Computed values

PBE run on CaZn2 (space group Imma) finished: bulk modulus = 44 GPa
HSE06 run on Hg2SO4 (dimercury sulfate) (space group P2/c) finished: lattice constant a = 6.273 Å, lattice constant b = 4.625 Å, lattice constant c = 8.565 Å, cell angle β = 92.87 degrees [expt.: a = 6.28, b = 4.427, c = 8.367 Å (X-ray diffraction, on the paper's own axes)]